formula & space group & system & expt. & method & remark & result \\
\hline
TiYO$_{3}$ & P3m1, No. 156 & - & TiYO3 (Pnma): saturation moment per atom = 0.166 μB (single crystal) & LAK & - & net magnetization 0.2 μ_B/atom \\
InMnF$_{3}$ & R3m, No. 160 & - & - & HSEsol & - & calculated E$_{g}$ 3.6 eV \\
WMo3S6Se2 & Cm & at 4 GPa & - & PBE & - & hole effective mass (harmonic mean over directions) 0.661 m_0 \\
MgHgTe2 & P4/mmm & - & - & r²SCAN & - & atomic volume 28 Å³ per atom \\
SiAl7 & P4/mmm & - & - & optB86b-vdW & - & formation enthalpy 0.0 eV per atom \\
rock-salt RbH & Fm-3m & - & - & PET-MAD-S 1.6 (machine-learned potential) & without LO-TO splitting & highest-frequency Γ mode without LO–TO splitting 442 cm-1 \\
PtCuAl & P3m1, No. 156 & - & - & EAM (force field) & doubtful: it relaxed to a cell whose proportions differ from the given one's by over 8% & atomic volume 14 Å³ per atom \\
Mn2GaAl & Pmmm & spins alternating (001) planes & - & r²SCAN & - & average DOS within approximately ±0.4 eV of the Fermi level 0.661 states/eV per atom; maximum atom-resolved spin moment 3.108 μ_B \\